Simulation summary

* rhombohedral Cs6OBr4 (space group R-3c): GGA-PBEsol energy of formation -1.70 eV/atom
* orthorhombic ordered AlP0.25As0.75 (space group Pmm2), +1% biaxial strain in the (001) plane: GGA-PBEsol lattice constant a 4.022 Å, lattice constant b 8.045 Å, lattice constant c 5.560 Å, density 3.357 g/cm³, mean distance to the nearest neighbour 2.425 Å, shortest distance from As to its first shell of neighbours 2.458 Å
* SrCaVO4 (space group I4mm): GGA-PBEsol density of states within about 0.2 eV of the Fermi level 0.301 states/eV per atom, spin polarisation near the Fermi level 81.64 %, largest spin moment on one atom 0.713 μB
* monoclinic Zn2SnSeTe2 (space group Cm): HSE06@PBE computed smallest direct gap 1.122 eV
* triclinic V2O5 (space group P-1), +3% biaxial strain in the (100) plane: PBE+D3(BJ) volume 13.3 Å³/atom; vs experimental value: unstrained V2O5 (Pmmn): volume = 12.65 Å³/atom (diffraction)
* rhombohedral Sn2In3Pd3 (space group R3m): PET-OMat-S (machine-learned potential) lowest optical phonon at the zone centre (negative if imaginary) 37.56 cm⁻¹
* orthorhombic AlGaInAs3 (space group Imm2), +3% biaxial strain in the (100) plane: GGA-PBE energy relative to the unstrained cell 16.20 meV/atom, mean in-plane stress, positive in tension 3.371 GPa
* orthorhombic ordered Hf0.5Zr0.5Si (space group Cmmm), on the lattice of HfTiSi2: GGA-PBEsol density of states within about 0.2 eV of the Fermi level 0.398 states/eV per atom
* BN, atomically thin sheet, +1.6% biaxial strain in its plane: Tersoff (force field) (remark: without LO-TO splitting) top optical phonon 1567 cm-1
* trigonal Co2Ir (space group P-3m1): GGA-PBEsol (remark: not the ground state) density of states within about 0.2 eV of the Fermi level 1.322 states/eV per atom, mean Fermi velocity 3.160 10⁵ m/s, spin polarisation near the Fermi level -17.59 %, shear modulus (Hill average) 145.6 GPa, Young's modulus (Hill average) 369.6 GPa, elastic constant C11 536.0 GPa
* SnTe, atomically thin sheet, +1.5% uniaxial strain in its plane, at right angles to a shortest lattice vector, other dimensions held: GGA-PBE (remark: doubtful: the k-points may have missed a band edge, or a crossing of bands) ionization energy 4.18 eV
* Zn5SSe2Te2 (space group R3m), +2.4% uniaxial strain along [11-20], other dimensions held: PBE+D3(BJ) computed band gap 0.28 eV
* cubic LaB6 (space group Pm-3m): r²SCAN (remark: without LO-TO splitting) top optical phonon 1266 cm-1; vs experimental value: highest zone-centre phonon = 1256 cm⁻¹ (single crystal, A1g mode, highest of the Raman-active modes, Raman scattering)
* orthorhombic Ni8PtFe3 (space group Pmmm), -3% biaxial strain in the (001) plane: GGA-PBEsol net moment 1.12 μB/atom
* Hf3ZrO8 (space group P1): GGA-PBEsol volume 11.4 Å³/atom
* tetragonal HgCuPb2O4 (space group P4/mmm): PET-OMat-S (machine-learned potential) (remark: without LO-TO splitting) top optical phonon 590 cm-1